First-principles data

InCu6Mg in Amm2
functional: DFT (r2SCAN)
cell volume per atom: 13 Å3/atom

In3Ag4Ca2 in Cmce
functional: DFT (r2SCAN)
cell volume per atom: 23 Å3/atom

TiNbO5H in Pnma
functional: r2SCAN+rVV10
cell volume per atom: 13 Å3/atom

Co3Y2Si in P63/mmc
functional: DFT (r2SCAN)
cell volume per atom: 16 Å3/atom

Y6Ge2TeSe3 in C2/m
functional: r2SCAN+rVV10
cell volume per atom: 25 Å3/atom

Ag2Ca3 in Immm
functional: DFT (r2SCAN)
cell volume per atom: 29 Å3/atom

CuK3Te2 in R-3c
functional: r2SCAN+rVV10
cell volume per atom: 40 Å3/atom

NiDyGe2 in Cmcm
functional: DFT (r2SCAN)
cell volume per atom: 17 Å3/atom
observed: NiDyGe2 (Immm): volume 18.22 Å³/atom (293 K, diffraction)

AuGe3Te4 in Amm2
functional: r2SCAN+rVV10
cell volume per atom: 25 Å3/atom

SrGa2Se4 (strontium selenogallate) in I422
functional: r2SCAN+rVV10
cell volume per atom: 26 Å3/atom

Al2Ag9Sr3 in Immm
functional: DFT (r2SCAN)
cell volume per atom: 22 Å3/atom

FeNiMg14O16 in P4/mmm
functional: r2SCAN+U
cell volume per atom: 9 Å3/atom

PuNa2F6 in Immm
functional: DFT (r2SCAN)
cell volume per atom: 14 Å3/atom

V3IrTe8 in C2/m
functional: r2SCAN+rVV10
cell volume per atom: 26 Å3/atom

Au6TiHf in Pmm2
functional: DFT (r2SCAN)
cell volume per atom: 17 Å3/atom

V2PdPt9 in P4/mmm
functional: DFT (r2SCAN)
cell volume per atom: 15 Å3/atom

Na4TiS4 in P-421c
functional: DFT (r2SCAN)
cell volume per atom: 23 Å3/atom

Zn4Au2Ti3 in C2/m
functional: DFT (r2SCAN)
cell volume per atom: 16 Å3/atom

CoCrTaTi in F-43m
functional: DFT (r2SCAN)
cell volume per atom: 14 Å3/atom

K5SbO4Br2 in Amm2
functional: r2SCAN+rVV10
cell volume per atom: 24 Å3/atom

MnCaCs2F6 in Fm-3m
functional: r2SCAN+U
cell volume per atom: 17 Å3/atom

IrFeTiHf in F-43m
functional: DFT (r2SCAN)
cell volume per atom: 16 Å3/atom

Al8Sc3Ca in R3m
functional: DFT (r2SCAN)
cell volume per atom: 19 Å3/atom

BiGa2As in I-42d
functional: r2SCAN+rVV10
cell volume per atom: 27 Å3/atom